Relaxed structures from a DFT study of interstitial Cu in As2Se3 (P21/c)

They can include metastable forms and reference structures, such as a clean host or a free molecule. Learned potentials proposed many of the starting structures, and made any amorphous part.

A periodic cell (As24CuSe36, charge +1), relaxed in r2SCAN+rVV10 with forces of up to 0.12 eV/Å left:
61
Lattice="0 9.9959 0 0.1042 0 12.0943 12.9675 0 0.0064" pbc="T T T"
Cu 2.165 0.002 0.053
As 3.842 6.689 0.196
As 8.132 6.739 0.175
As 12.514 6.801 0.154
Se 4.48 8.782 1.183
Se 8.763 8.811 1.192
Se 0.277 8.868 1.238
Se 6.204 1.986 1.48
Se 10.553 2.048 1.498
Se 1.917 2.125 1.482
Se 2.314 5.861 1.906
Se 6.607 5.89 1.888
Se 11.027 6.002 1.896
As 1.825 7.982 2.943
As 6.056 8.009 2.899
As 10.338 8.1 2.877
As 4.812 3.015 3.21
As 9.133 3.06 3.207
As 0.439 3.067 3.258
Se 4.204 0.901 4.2
Se 8.564 0.928 4.194
Se 12.86 0.922 4.207
Se 0.328 7.046 4.606
Se 4.65 6.999 4.61
Se 8.979 7.038 4.592
Se 2.043 3.814 4.897
Se 6.366 3.793 4.892
Se 10.697 3.823 4.894
As 2.688 1.739 5.91
As 7.039 1.736 5.914
As 11.347 1.759 5.928
As 1.742 8.249 6.225
As 6.051 8.228 6.215
As 10.361 8.253 6.223
Se 2.389 6.18 7.244
Se 6.703 6.164 7.249
Se 11.033 6.197 7.248
Se 4.104 2.937 7.533
Se 8.419 2.948 7.549
Se 12.748 2.99 7.531
Se 0.226 9.088 7.935
Se 4.536 9.064 7.936
Se 8.838 9.058 7.946
As 3.988 6.924 8.889
As 8.265 6.929 8.935
As 12.586 6.974 8.93
As 2.603 2 9.194
As 11.343 1.978 9.242
As 7.06 1.888 9.265
Se 6.371 3.988 10.243
Se 2.118 4.122 10.231
Se 10.788 4.094 10.254
Se 6.847 7.941 10.644
Se 2.514 7.885 10.662
Se 11.193 8.002 10.662
Se 4.144 1.12 10.909
Se 8.637 1.177 10.949
Se 12.918 1.21 10.96
As 0.583 3.305 11.941
As 4.887 3.187 11.987
As 9.263 3.248 11.969

A periodic cell (As24CuSe36, charge +3), relaxed in DD-RSH-CAM:
61
Lattice="0 9.9959 0 0.1042 0 12.0943 12.9675 0 0.0064" pbc="T T T"
Cu 2.162 9.992 0.021
As 3.849 6.654 0.231
As 8.113 6.75 0.198
As 12.532 6.836 0.183
Se 4.492 8.737 1.208
Se 8.678 8.809 1.259
Se 0.285 8.872 1.318
Se 1.939 2.122 1.397
Se 6.182 2.007 1.451
Se 10.548 2.053 1.471
Se 2.313 5.875 1.926
Se 6.57 5.912 1.884
Se 11.038 6.064 1.902
As 6.045 7.996 2.928
As 10.305 8.122 2.904
As 1.852 7.963 2.997
As 0.382 2.949 3.239
As 4.815 2.988 3.223
As 9.193 3.063 3.207
Se 12.877 0.831 4.224
Se 4.223 0.892 4.211
Se 8.597 0.964 4.205
Se 8.98 7.049 4.61
Se 4.64 7.033 4.655
Se 0.365 7.056 4.658
Se 1.996 3.75 4.83
Se 6.394 3.783 4.84
Se 10.839 3.788 4.831
As 2.678 1.713 5.881
As 7.055 1.748 5.899
As 11.367 1.725 5.904
As 10.341 8.241 6.246
As 6.031 8.264 6.241
As 1.753 8.274 6.259
Se 2.432 6.233 7.307
Se 6.562 6.202 7.314
Se 11.003 6.207 7.304
Se 4.065 2.932 7.481
Se 8.417 2.941 7.534
Se 12.758 2.955 7.491
Se 8.801 9.027 7.941
Se 0.207 9.099 7.926
Se 4.521 9.159 7.92
As 8.207 6.927 8.938
As 4.044 7.041 8.896
As 12.584 7.002 8.919
As 2.579 2.026 9.142
As 7.093 1.868 9.241
As 11.352 1.993 9.218
Se 6.358 3.926 10.242
Se 2.118 4.116 10.211
Se 10.832 4.083 10.256
Se 2.49 7.865 10.741
Se 6.848 7.937 10.672
Se 11.217 7.981 10.69
Se 4.147 1.115 10.82
Se 8.715 1.177 10.889
Se 12.906 1.25 10.937
As 9.289 3.239 11.94
As 0.583 3.334 11.905
As 4.863 3.153 11.96
